Measurements on SnSe (orthorhombic Pnma layered) find a band gap of 0.86 eV (300 K, earlier reports). Calculations on SnSe [Cmcm, No. 63] with HSE06+D3 yield a calculated electronic band gap of 0.25 eV.
Experiment gives SnS1.25Se0.75 (alloy, P-3m1) an optical gap of 1.71 eV (300 K, piezoreflectance). With r2SCAN+rVV10, we obtain for Sn4Se3S5 [Cm, No. 8] a calculated electronic band gap of 0.83 eV.